DFT results

Formula & Symmetry & Case & Theory & Calculated smallest direct gap [eV] & measured \\
\hline
rhombohedral BiIn2LaO6 & #155 & - & PBE+D4 & 2.103 & - \\
monoclinic AlGa3N4 & #6 & -3% biaxial strain in (001), no Poisson relaxation & DFT (PBE) & 2.585 & AlGa3N4 (alloy, P63mc): band gap = 3.95 eV (film, 106 nm, 300 K, spectroscopic ellipsometry) \\
rhombohedral BaO3Ti & - & uniaxially strained by +0.8% along [0001] & GW (G₀W₀@LDA) & 4.418 & unstrained BaO3Ti (tetragonal, P4mm): smallest direct gap = 3.13 eV (single crystal, 298 K, from k^2 extrapolation, optical absorption edge) \\
HfZrS2Se2 & Cm & - & GW (G₀W₀@PBE) & 1.170 & - \\
thortveitite-type As2Mg2O7 & #12 & (010) in-plane biaxial strain of +3% & PBE0@PBE & 5.651 & - \\
Sc3AlN4 & Pmmm & - & DFT (PBE) & 0.284 & - \\
tetragonal O5TaV & #129 & - & hybrid DFT (HSE06) & 3.278 & - \\
rhombohedral GeO6SnZn2 & #146 & (0001) in-plane biaxial strain of -4.5% & GW (G₀W₀@PBE) & 2.923 & - \\
monoclinic AlLaS8Ta2 & #8 & - & HSE06@PBE & 1.955 & - \\
monoclinic HfSSe & #12 & shear strain of +3.6% between the [010] and [100] directions & GW (G₀W₀@PBE) & 1.079 & - \\
Ta2O5 & Pmm2 & - & DFT (PBE) & 2.773 & Ta2O5 (Amm2): band gap = 4.0 eV (powder, diffuse reflectance) \\
tetragonal Nb2O6Sr & #123 & (001) in-plane biaxial strain of +2.25% & GW (G₀W₀@PBE) & 3.253 & unstrained Nb2O6Sr (P21/c): band gap = 4.18 eV (powder, UV-vis diffuse reflectance absorption edge) \\